DFT results

compound & symmetry & system & functional & remark & result & lab value \\
\hline
orthorhombic O5 Ta2(010) slab & Pmmn, No. 59 & 6.5 Å slab & HSE06@PBE & - & electron affinity (EA) 3.01 eV & O5 Ta2 (phase not stated): electron affinity = 3.3 eV \\
orthorhombic P4 Sr3(010) slab & Fdd2, No. 43 & 8.6 Å slab & PBEsol & - & calculated E_g^dir 1.003 eV & - \\
SnSi3O8 & C2/m & N substituting for O (next to 3 Si), 12.5% N & HSE06@PBE & doubtful & calculated largest energy gap near the Fermi level 2.964 eV & - \\
cubic In1 Ni3 & Pm-3m, No. 221 & - & PBE & - & net magnetic moment μ 0.17 μ_B/atom & - \\
AlB2-type VB2(11-20) slab & - & 9.0 Å slab & optB86b-vdW & - & electron work function 5.36 eV & VB2 (P6/mmm): work function = 3.98 eV (extrapolated to 0 K from linear high-temperature dependence) \\
HfZrCN & R3m & neutral C interstitial, 28-atom cell, from the pure elements & PBE & doubtful: it includes the strain energy of another functional's geometry & formation energy E_f 4.78 eV & - \\
monoclinic Bi4 Sb2 Te9 & C2/m, No. 12 & sheet, 1L & PBE+D3(BJ) & - & formation energy -0.10 eV atom⁻¹ & - \\
orthorhombic ordered Ge0.25Si0.75O2(010) slab & Immm, No. 71 & 9.0 Å slab & HSE06@PBE & - & calculated E_g^dir 5.012 eV & - \\
rhombohedral ordered Sn0.8Ge0.2Se0.2Te0.8(11-20) slab & R3m, No. 160 & 6.5 Å slab & PBEsol & - & surface energy 0.43 J/m2 & - \\
tetragonal B2 Hf1 Ta1 & P4/mmm, No. 123 & - & PBEsol & - & electronic DOS in a window of about ±0.2 eV centered on the Fermi energy 0.311 states/eV per atom; average band velocity magnitude at E_F 7.799 10⁵ m/s & - \\
rhombohedral ordered In0.5Ga0.5P0.5Sb0.5(11-20) slab & R3m, No. 160 & 8.6 Å slab & PBEsol & - & valence band maximum below the vacuum level 4.74 eV & - \\
spinel Ge3N4 & - & - & r2SCAN & - & unit-cell parameter a 8.224 Å; calculated density 6.542 g/cc; average nearest-neighbor distance 1.923 Å; mean bond length at the Ge site for 4-fold coordination 1.960 Å & a = 8.213 Å (powder, X-ray diffraction), density = 6.57 g/cm³ (γ, spinel) \\
trigonal ordered MoSe0.5Te1.5 & P3m1, No. 156 & - & r2SCAN+D3(BJ)-ATM & - & calculated largest energy gap near the Fermi level 0.679 eV; calculated energy gap between occupied and unoccupied states 0.679 eV & - \\
Cu2O & Pn-3m & - & HSE03 & - & calculated E_g 1.70 eV & band gap = 2.17 eV (cubic, 298 K) \\
orthorhombic ordered InAs0.6Sb0.4(100) slab & Imm2, No. 44 & 9.0 Å slab & revPBE & - & electron affinity (EA) 3.89 eV & - \\
trigonal Hg1 Se1 Te2 Zn2 & P3m1, No. 156 & - & HSEsol & - & calculated largest energy gap near the Fermi level 0.544 eV; calculated energy gap between occupied and unoccupied states 0.544 eV & - \\
monoclinic Al1 In1 N4 Sc1 Y1 & Cm, No. 8 & - & PBEsol & doubtful & direction-averaged hole mass m_h (harmonic mean) 2.048 mₑ & - \\
InGaZnO4 & R3m & (11-20) surface, 5.0 Å film & PBE & - & average nearest-neighbor distance 1.953 Å; film thickness (nucleus to nucleus) 3.595 Å; shortest interatomic distance 1.854 Å & - \\
Cs2SnBrCl5 & I4mm & (100) surface, 7.4 Å film & PBEsol & - & valence band maximum below the vacuum level 7.01 eV & - \\
LaRu2P2 & I4/mmm & (101) surface, 11.3 Å film & LDA & - & electronic DOS in a window of about ±0.2 eV centered on the Fermi energy 0.672 states/eV per atom & - \\
rhombohedral Cd1 Hf1 O3(11-20) slab & R3c, No. 161 & 11.0 Å slab & r2SCANh & - & calculated E_g 3.63 eV & - \\
trigonal C1 Cr2 & P-3m1, No. 164 & - & PBE & doubtful: it includes the strain energy of another functional's geometry & formation energy -0.05 eV atom⁻¹ & - \\
hexagonal Al1 Rh1 Th1 & P-62m, No. 189 & Zn_Al defect, Zn doping level: 16.7% & PBEsol & - & electronic DOS in a window of about ±0.4 eV centered on the Fermi energy 0.685 states/eV per atom & - \\
tetragonal Bi1 Se1 Th1(100) slab & P4/nmm, No. 129 & 10.8 Å slab & r2SCAN & - & electron work function 3.85 eV & - \\